Task: estimate the sX-LDA result for CuBSSe [Cc] (+1.6% (100) biaxial strain).
Answer: calculated E_g 2.4 eV

Q: What does r²SCAN give for Mg4SiGe3P2As6 [P1] (-1.5% axial strain in the [001] direction)?
A: The calculated E_g is 1.6 eV.

Task: estimate the HSE06 result for Zr3IrCoNiAl3 [P-6].
Answer: calculated E_g 0.0 eV

Q: What does rev-vdW-DF2 give for Al5GaSb5As [P1]?
A: The calculated E_g is 0.8 eV.

Q: What does HSE06 give for Sr2YBiO2Te3 [Cm] (+2.4% biaxial strain in the (001) plane)?
A: The calculated E_g is 2.4 eV.

Q: What does r²SCAN give for HfNb6C2N5 [Imm2]?
A: The calculated E_g is 0.0 eV.

Q: What does HSE06 give for Pt5Ga3 [Pbam] (-2% axial strain in the [001] direction)?
A: The calculated E_g is 0.0 eV.

Task: estimate the TM result for K2UBr6 [Fm-3m] (remark: doubtful).
Answer: calculated E_g 0.0 eV

Task: estimate the MS-PBEl result for InSb [Cmcm] (+2% (100) biaxial strain).
Answer: calculated E_g 0.0 eV
In the lab, unstrained InSb (sphalerite, F-43m) shows a band gap of 0.18 eV (at Γ).

Task: estimate the HSE06 result for PtNi8 [I4/mmm] (non-spin-polarized).
Answer: calculated E_g 0.0 eV

Q: What does GGA-PBEsol give for CaScAuSe3 [P21/m]?
A: The calculated E_g is 0.0 eV.

Task: estimate the r²SCAN result for Ga5P2AsSb2 [I-4m2] (-3% (001) biaxial strain).
Answer: calculated E_g 0.7 eV

Task: estimate the MS-PBEl result for Hf3Pd4Si4 [Immm].
Answer: calculated E_g 0.0 eV

Task: estimate the rev-vdW-DF2 result for HfSe3 [Cmcm] (+0.5% (010) biaxial strain).
Answer: calculated E_g 0.0 eV
When unstrained HfSe3 (ZrSe3 type, P21/m) is measured, the optical gap is 1.02 eV (diffuse reflectance spectroscopy).

Task: estimate the HSE12s result for B2SbAs [Cm] (+3% axial strain in the [100] direction).
Answer: calculated E_g 1.1 eV

Q: What does HSE06 give for Sb4MnSe8 [R-3m] (in the Ti4MnSe8 lattice)?
A: The calculated E_g is 0.0 eV.

Task: estimate the HSE06 result for Sr5PbSe6 [P-31m].
Answer: calculated E_g 3.1 eV

Q: What does PBEsol+D3(BJ) give for AsFCl2 [Cm]?
A: The calculated E_g is 3.5 eV.

Q: What does r²SCAN give for Y6TaO12 [R-3]?
A: The calculated E_g is 0.0 eV.

Q: What does r²SCAN give for Sn6Si3C [I-4m2] (under 2 GPa)?
A: The calculated E_g is 0.0 eV.

Q: What does HSE06 give for Sc3MoN4 [P2/c]?
A: The calculated E_g is 0.0 eV.

Task: estimate the EV93 result for HfWSeTe3 [Pm].
Answer: calculated E_g 0.0 eV

Q: What does GGA-PBEsol give for Ti3ZrBi2P2 [P-3m1] (P3m1 site ordering, fraction of unlike pairs = 4%)?
A: The calculated E_g is 0.0 eV.

Task: estimate the rMS-RPBEl result for NpCr2Ge2 [I4/mmm].
Answer: calculated E_g 0.0 eV

Q: What does vdW-DF2 give for MgRuCuZn [Pmmm] (+2.4% (001) biaxial strain)?
A: The calculated E_g is 0.0 eV.

Q: What does GGA-PBEsol give for Al5N3As2 [R3m]?
A: The calculated E_g is 0.0 eV.

Task: estimate the LAK result for 4H-Ge (+3% axial strain in the [0001] direction).
Answer: calculated E_g 0.0 eV

Task: estimate the LAK result for Ba3ZrTi2O9 [Amm2] (+1% biaxial (001) strain at constant perpendicular cell length).
Answer: calculated E_g 2.6 eV

Q: What does LDA+U give for NiCl3 [R-3]?
A: The calculated E_g is 0.0 eV.

Q: What does HSE12s give for ScCo2Ga [Cmcm] (on the lattice of ScPt2Ga)?
A: The calculated E_g is 0.0 eV.

Task: estimate the vdW-DF-C09 result for Li7TaO6 [R3] (+3% [11-20]/[1-100] shear strain).
Answer: calculated E_g 4.4 eV

Task: estimate the HSEsol result for scheelite-type CaMoO4 [I41/a].
Answer: calculated E_g 5.0 eV
Measurements on it find a band gap of 4.5 eV (tetragonal scheelite, single crystal, optical absorption).